Computed values

When Cs3Rb3O2Br2 in Fmmm is calculated with PBE, the ΔE_f is -1.3 eV per atom.
We ran PBE+D4 on substitutional Sb (Sb_{Te}) in t-Te (site fraction 1/27) (remark: doubtful: it includes the strain energy of another functional's geometry) and found that its substitution energy is 0.0 eV.
We ran Stillinger-Weber (force field) on CdHg3SeSTe2 in Cm and found that its transverse acoustic velocity v_T in polycrystalline form is 1.570 km/s and its Debye temperature from elastic constants is 168.8 K.
When Ti2MnBe in Fm-3m is calculated with PBE, the volume per atom is 13 Å³ per atom.
When HfZr2S6 in C2/m is calculated with PBE+D3(BJ), the mean interlayer d-spacing is 5.720 Å.
When Ba3SrMo4O16 in P1 is calculated with PBEsol, the lattice constant a is 5.523 Å, the b lattice parameter is 7.356 Å and the cell length c is 10.73 Å.
Measurements on Mg0.5Zn0.5O (alloy) find a band gap of 4.5 eV (film, metastable solid solution). When a neutral O vacancy defect (Vac_{O}) (next to 4 Zn) in MgO2Zn in P3m1, #156 (32-atom host supercell) is calculated with HSEsol, the calculated maximum gap around the Fermi energy is 3.097 eV and the calculated occupied-unoccupied gap is 3.097 eV.
We ran PBEsol on the (11-20) surface of CuAgBr2 in R3m (6.1 Å film) and found that its calculated minimum direct energy gap is 1.416 eV.
When the (11-20) surface of YAlO3 in R-3c (5.3 Å film) is calculated with HSE06@PBE, the calculated electronic band gap is 5.5 eV.
When Ba2O4Ti (P21/c) is measured, the volume is 17.65 Å³/atom (diffraction). When Ba2O4Ti in I4/mmm, #139 is calculated with PBEsol, the volume per atom is 15 Å³ per atom.
When a (100)-oriented slab of Ge2Si2TaW (roughly 8 angstroms thick, using the ordered phase's crystallographic axes, outermost germanium atoms replaced by platinum) is calculated with r²SCAN, the workfunction is 4.8 eV.
When a (001) slab of LuO4Ta in P2/c, #13 (film 7.9 angstroms in thickness) is calculated with PBEsol (remark: doubtful: it includes the strain energy of another functional's geometry), the γ_surf is 1.5 J/m².
When a sheet of TaS2 in R-3m (4 layers) is calculated with LDA, the density of states within about 0.2 eV of the Fermi energy is 0.489 states/eV per atom.
When a sheet of SnBiSbS4 is calculated with LDA (remark: doubtful), the E_vac − E_CBM is 5.4 eV.
When CoSi2TiZr in I-4m2, #119 is calculated with PET-OMat-S (machine-learned potential), the volume per atom is 15 Å³ per atom.
When a neutral Zr vacancy defect (Vac_{Zr}) (site 1 of 2) in HfO8Zr3 in Amm2, #38 (24-atom host supercell) is calculated with PBEsol, the average outward displacement of the defect's nearest neighbors is 0.122 Å and the maximum atomic displacement in the host lattice is 0.253 Å.